First-principles data

formula & symmetry & system & functional & result & observed \\
\hline
Rb4Te3S3 & P1 & - & r²SCAN+rVV10 & magnetic moment 0.00 μB/atom & - \\
MgSiTeO$_6$ & P4$_2$nm, No. 102 & - & HSE & calculated band gap 3.61 eV & - \\
LiAlO2 & P-4m2 & - & r²SCAN & energy above competing phases 60 meV/atom & - \\
Mg$_2$InSbTe$_2$ & R3m, No. 160 & - & G0W0@r²SCAN (with r²SCAN's spin-orbit coupling added) & calculated least direct gap by G0W0 with spin-orbit coupling 1.33 eV; calculated excess of the least direct gap over the band gap by G0W0 with spin-orbit coupling 0.00 eV & - \\
CsAsOF2 & P212121 & (100) surface & r²SCAN & surface energy 0.16 J/m2 & - \\
Li$_2$TiS$_3$ & R$\bar{3}$, No. 148 & - & r²SCAN & volume 16.3 Å³/atom & - \\
CsHgGaS$_3$ & C2/c, No. 15 & - & r²SCAN+rVV10 & magnetic moment 0.00 μB/atom & - \\
Hf$_2$TiWAl$_3$ & P6mm, No. 183 & - & r²SCAN & mean linear thermal expansion at 300 K in the full quasi-harmonic approximation by r2SCAN 8.0 10⁻⁶/K; share of the positive part of the expansion at 300 K that modes with a negative Grüneisen parameter cancel, by r2SCAN 0.00 % & - \\
TaRu$_2$Cd & Fm$\bar{3}$m, No. 225 & - & r²SCAN+rVV10 & magnetic moment 0.00 μB/atom & - \\
MgZnS$_2$ & P$\bar{4}$m2, No. 115 & temperature: 300 & r²SCAN & lattice thermal conductivity in its best direction at 300 K by the Boltzmann equation in r2SCAN 18.83 W/(m K); mean lattice thermal conductivity with one isotope of each element at 300 K by the Boltzmann equation in r2SCAN 18.50 W/(m K); share of the heat-carrying phonons' scattering that is by four-phonon collisions at 300 K by the Boltzmann equation in r2SCAN 9.3 %; free path beyond which half of the heat is carried at 300 K by the Boltzmann equation in r2SCAN 96.2 nm; lattice thermal conductivity along a at 300 K by the Boltzmann equation in r2SCAN 18.83 W/(m K); lattice thermal conductivity along b at 300 K by the Boltzmann equation in r2SCAN 18.83 W/(m K) & - \\
Hg$_2$WO$_4$ & C2/c, No. 15 & - & r²SCAN & calculated Kane energy of the transition across the least direct gap 0.40 eV & - \\
Rb$_8$Ge$_4$Sb$_4$O$_3$S$_{13}$I$_4$ & P1, No. 1 & - & r²SCAN+rVV10 & density 3.74 g/cm³; energy above competing phases 57 meV/atom; cohesive energy 3.51 eV/atom & - \\
stage-1 KC$_8$ & - & - & r²SCAN & shear modulus 78 GPa; Young's modulus 190 GPa & - \\
BiNaRb2F6 & P2_1/c & compare: mixture & GGA-PBEsol & volume in PBEsol 18.20 Å³ per atom; formation energy in PBEsol -2.642 eV per atom & BiNaRb2F6 (Fm-3m): volume 18.24 Å³/atom (diffraction) \\
Tl4GaSi3Te9 & R-3m & - & HSE & calculated least direct gap 0.82 eV & - \\
Sr$_2$Ga$_2$O$_5$ & Ima2, No. 46 & - & r²SCAN & bulk modulus 133 GPa & - \\